{"formula": "O2 Zr1", "sg": "P42/nmc", "case": "external pressure of 1.5 GPa", "xc": "rigid-ion Morse (force field)", "remark": "doubtful", "V/N [Å^3/atom]": 11, "expt.": "O2 Zr1 (P42/nmc) at ambient pressure: volume 11.16 Å³/atom (diffraction)"}
{"formula": "Ge1 Mg2 O6 Ti1", "sg": "R3", "case": "(0001)-plane biaxial strain: +1%", "xc": "DFT (PBEsol)", "electron effective mass [m₀]": 1.32}
{"formula": "anatase TiO2", "xc": "GFN1-xTB (tight binding)", "ΔE relative to Pbca [meV/atom]": 73.36}
{"formula": "In4Al2B2Sb3As5", "sg": "P1", "xc": "DFT-LDA", "configurational energy (Amm2 ordering taken as zero) [meV/atom]": 21.76}
{"formula": "L12 ZrAl3", "xc": "DFT (PBE)", "bulk modulus B [GPa]": 103}
{"formula": "beta-InSe", "case": "(0001)-plane biaxial strain: -1.5%", "xc": "DFT-LDA", "remark": "without LO-TO splitting", "highest optical phonon frequency at Γ [cm⁻¹]": 235, "expt.": "unstrained InSe (P63/mmc): highest zone-centre phonon 227 cm⁻¹ (micro-Raman at room temperature)"}
{"formula": "Au1 Ga1 Zn1", "sg": "F-43m", "xc": "DFT-LDA", "elastic modulus C44 [GPa]": 16.40, "ν_H": 0.452, "v_L (polycrystal) [km/s]": 3.457, "transverse sound velocity v_t of the polycrystalline aggregate [km/s]": 1.020, "θ_D from elastic constants [K]": 132.9}
{"formula": "WTa3Se2Te6", "sg": "P3m1", "xc": "rVV10", "remark": "doubtful", "density of states within about 0.4 eV of the Fermi energy [states/eV per atom]": 0.606}